DFT results

orthorhombic Ta5Al3 in Fmmm, #69, Hf_Ta (14-fold site), 1/20 substitution by r2SCAN+rVV10+SOC (remark: doubtful: it includes the strain energy of another functional's geometry) => substitution energy 0.27 eV
PtPdCuSn in I-4m2, Au substituting for Pt, 1 in 8 by r²SCAN => substitution energy 1.01 eV
monoclinic Zn2SiF8 (001) surface in C2/m, #12, thickness t = 8.5 Å by mBEEF => electron affinity 3.61 eV
trigonal Ni5AuCu2In4 in P3m1, #156 by OFR2 => density of states within about 0.4 eV of the Fermi level 0.525 states/eV per atom
Cd2HgTe3, slab model of the (100) surface, ~14 Å thick ({11-20} of the parent hexagonal lattice) by HISS => theoretical band gap 2.06 eV
monoclinic Ca3Au4Ge2 in C2/m, #12 by PBEsol => lowest optical phonon at the zone centre (negative if imaginary) 39.46 cm⁻¹
monoclinic HgIrCl6 in C2, #5, 2D form, number of layers: 1 by r2SCAN+D3(BJ) => spin polarisation near the Fermi level -92.76 %, largest spin moment on one atom 0.591 μB
hexagonal MnIr3 in P6_3/mmc, #194 by PBEsol (remark: not the ground state) => bulk modulus 318 GPa
monoclinic Sn3S4Se2 in C2/m, #12, 2D form, number of layers: 1 by rev-vdW-DF2 => formation energy -0.38 eV/atom
tetragonal La2MnIr4As3 in P-4m2, #115 by vdW-DF-C09 (remark: not the ground state) => density of states within about 0.4 eV of the Fermi level 0.600 states/eV per atom, spin polarisation near the Fermi level -5.73 %, largest spin moment on one atom 3.388 μB
tetragonal Ni4PdAlGa2 in P4/mmm, #123 by vdW-DF3-opt2 => density of states within about 0.4 eV of the Fermi level 0.419 states/eV per atom
tetragonal MoCoGa (110) surface in I4mm, #107, thickness t = 13.7 Å by vdW-DF2 (remark: doubtful: it includes the strain energy of another functional's geometry) => surface energy 1.34 J/m2
orthorhombic La2Ir5Ni5 in Pmmm, #47 by HSE03 => density of states within about 0.4 eV of the Fermi level 0.619 states/eV per atom
trigonal YScSb2 in P-3m1, #164 by MACE-MPA-0 (machine-learned potential) => lowest optical phonon at the zone centre (negative if imaginary) 97.20 cm⁻¹
orthorhombic Ta2AlC in Cmcm, #63 by HSE06 => theoretical band gap 0.00 eV; vs expt.: Ta2AlC (211 MAX phase, P63/mmc): band gap 0 eV (a metal, no gap)
perovskite-type ScRh3B by r²SCAN => lattice constant a 4.092 Å; vs expt.: a = 4.08 Å (powder)
W2SeTe3 in Cm by optB88-vdW => hole mass (harmonic mean over directions) 1.177 m_e
tetragonal Zr2Co2Sn (100) surface in P4/mbm, #127, thickness t = 7.1 Å by r²SCAN => work function 3.54 eV
tetragonal RuPt (110) surface in P4/mmm, #123, thickness t = 9.5 Å by r²SCAN => surface energy 2.59 J/m2
tetragonal Mg2CdZn2O5 in I-4m2, #119, Y_Mg, 1/10 substitution by r²SCAN => substitution energy -1.25 eV
orthorhombic FeRh2Al8 (001) surface in Immm, #71, thickness t = 16.0 Å by HSE06 (remark: not the ground state) => work function 4.62 eV
orthorhombic Rb2PdCl3I (110) surface in Amm2, #38, thickness t = 10.3 Å by HSE06 => surface energy 0.15 J/m2
tetragonal YCoSb2 (100) surface in P4/nmm, #129, thickness t = 8.5 Å by optB88-vdW => density of states within about 0.2 eV of the Fermi level 0.647 states/eV per atom, spin polarisation near the Fermi level -8.43 %, largest spin moment on one atom 0.671 μB
monoclinic NaRuPb2O6 in P2_1/c, #14 by HSE06 => density of states within about 0.4 eV of the Fermi level 0.123 states/eV per atom, spin polarisation near the Fermi level -40.78 %, largest spin moment on one atom 1.480 μB
hexagonal ZrTiCSe in P6_3mc, #186, B_C, 1/8 substitution by PBEsol => substitution energy 0.64 eV
triclinic TiAgF6 in P-1, #2, neutral V_F (site 1 of 3), cell size N_atoms = 32 by r²SCAN => theoretical gap between filled and empty levels 0.000 eV
trigonal In2Al2P3As in P3m1, #156, neutral V_In (site 2 of 2), cell size N_atoms = 32 by r2SCAN+D4 => largest spin moment on one atom 0.450 μB
Y4SnC2Bi in P-6m2, (11-20) surface, 7.2 Å film by r2SCAN+D3(BJ)-ATM => density of states within about 0.2 eV of the Fermi level 0.303 states/eV per atom
cubic Mg6Bi2N in Fm-3m, #225 by r2SCAN-L => volume 20.1 Å³/atom
orthorhombic InGa3As2Sb2 in Cmm2, #35, neutral As_Sb, 32-atom cell, chemical potentials of the pure elements by r²SCAN => formation energy -0.44 eV
tetragonal WCoPt2 (100) surface in I4/mmm, #139, thickness t = 7.5 Å by LDA => work function 5.12 eV
tetragonal Mg5Zn3O8 in I4/mmm, #139, Al_Mg (site 2 of 2), 1/10 substitution by HSE06 => theoretical widest gap near the Fermi level 3.198 eV, theoretical gap between filled and empty levels 0.000 eV